First-principles data

With B3PW91, we obtain for Sb2STe2 [P2/m] (-1% uniaxial strain along [010]) a calculated VBM–CBM gap of 0.92 eV.
With HSE, we obtain for AuRh6Co [P4/mmm, no. 123] (remark: not the ground state) a calculated VBM–CBM gap of 0.00 eV.
With GGA-PBEsol, we obtain for NbHfSrNaO6 [F-43m, no. 216] a calculated VBM–CBM gap of 2.49 eV.
With PBEsol+SOC, we obtain for Al5Ni2Mn [I4/mmm, no. 139] a calculated VBM–CBM gap of 0.00 eV.
With GGA-PBEsol, we obtain for CaMgCu2Sb2 [P-3m1] a calculated VBM–CBM gap of 0.00 eV.
With HSE, we obtain for Ru3Cr [Pm-3m, no. 221] (+0.8% uniaxial strain parallel to [001]) a calculated VBM–CBM gap of 0.00 eV.
With HSE, we obtain for Y2Co5P2 [P4/mmm] (+3% biaxial strain in the (001) plane) a calculated VBM–CBM gap of 0.00 eV.
With HSE, we obtain for VKCl6 [F-43m, no. 216] (+1% uniaxial strain parallel to [111]) a calculated VBM–CBM gap of 2.00 eV.
With GGA-PBEsol, we obtain for In6Co [P4/mmm, no. 123] (+1% uniaxial strain parallel to [100]) a calculated VBM–CBM gap of 0.00 eV.
With r²SCAN, we obtain for silver(I) dicyanamide [Cmcm, no. 63] (+2% [001] uniaxial strain, lateral dimensions fixed) a calculated VBM–CBM gap of 3.23 eV.
With GGA-PBEsol, we obtain for Cr3Si [Pm-3n] a calculated VBM–CBM gap of 0.00 eV. In experiments on Cr3Si (Pm-3n), the band gap is 0 eV (A15, metallic, no gap).
With GGA-PBEsol, we obtain for chalcopyrite cadmium tin diphosphide [I-42d, no. 122] ((001) plane strained biaxially by -3%) a calculated VBM–CBM gap of 0.42 eV. In the lab, unstrained CdSnP2 (chalcopyrite, I-42d) shows a band gap of 1.17 eV (direct, lowest interband transition A).
With HSEsol, we obtain for AlSc3Zn2O8 [R-3m, no. 166] a calculated VBM–CBM gap of 4.93 eV.
Calculations on In3Pt4Ge [I4/mmm, no. 139] with HSE yield a calculated VBM–CBM gap of 0.00 eV.
Calculations on AlAu [P2_1/m, no. 11] (+1% uniaxial strain parallel to [001]) with HSE yield a calculated VBM–CBM gap of 0.00 eV. As measured, unstrained AlAu (monoclinic B31, P21/m) has a band gap of 0 eV (metallic, no gap).
With r²SCAN, we obtain for CuCl2 [P21/c] a calculated VBM–CBM gap of 0.68 eV.
Calculations on ZnBa2SeO6 [Fm-3m, no. 225] with vdW-DF3-opt2 yield a calculated VBM–CBM gap of 0.00 eV.
Calculations on La2PbI2 [R-3m] (+0.5% biaxial strain in the (001) plane) with r2SCAN+rVV10 yield a calculated VBM–CBM gap of 0.43 eV.
Calculations on AgInTe2 [I-42d] (+1% biaxial strain in the (100) plane, other dimensions held) with HSEsol yield a calculated VBM–CBM gap of 0.83 eV. Measurements on unstrained AgInTe2 (I-42d) find a band gap of 0.96 eV.
With HSE, we obtain for SnMg2Rh2 [P-3m1, no. 164] a calculated VBM–CBM gap of 0.00 eV.
With sX-LDA, we obtain for Ca2TlKBr6 [R3, no. 146] (in the KTlPb2Br6 lattice) a calculated VBM–CBM gap of 4.77 eV.
With r²SCAN, we obtain for Mn2CaCs2Te4 [C2/m, no. 12] ((010) plane strained biaxially by +0.8%) a calculated VBM–CBM gap of 1.94 eV.
Calculations on InSc2O [R-3m, no. 166] (external pressure of 4.5 GPa) with MS1 yield a calculated VBM–CBM gap of 0.00 eV.
With GGA-PBEsol, we obtain for Sc4TeS2 [Cmcm, no. 63] ((010) plane strained biaxially by +1%) a calculated VBM–CBM gap of 0.00 eV.
With SCAN+rVV10, we obtain for NbTiSb [P4/nmm, no. 129] a calculated VBM–CBM gap of 0.00 eV.
Calculations on VTiN2 [R-3m, no. 166] ((0001) plane strained biaxially by -0.75%) with TM yield a calculated VBM–CBM gap of 0.00 eV.
With HSE, we obtain for Ge2TiCl7F [Cm, no. 8] a calculated VBM–CBM gap of 2.52 eV.
Calculations on ordered Cd0.4Zn0.6Se [I-4m2, no. 119] ((001) plane strained biaxially by +1.2%) with RS-DDH yield a calculated VBM–CBM gap of 1.89 eV.
Calculations on MoTa2Se4Te2 [P3m1, no. 156] ((0001) plane strained biaxially by +4.5%) with HSE yield a calculated VBM–CBM gap of 0.00 eV.
With HSE, we obtain for CaF2 [Fm-3m] (+3% biaxial strain in the (110) plane, other dimensions held) a calculated VBM–CBM gap of 8.95 eV. As measured, unstrained CaF2 (Fm-3m) has a band gap of 11.8 eV.
With optB88-vdW, we obtain for C24H16S2 [P2_1/c, no. 14] (external pressure of 1.5 GPa) a calculated VBM–CBM gap of 1.67 eV.
Calculations on Cu21Ir2Ni [P2/m, no. 10] with r2SCAN+rVV10 yield a calculated VBM–CBM gap of 0.00 eV.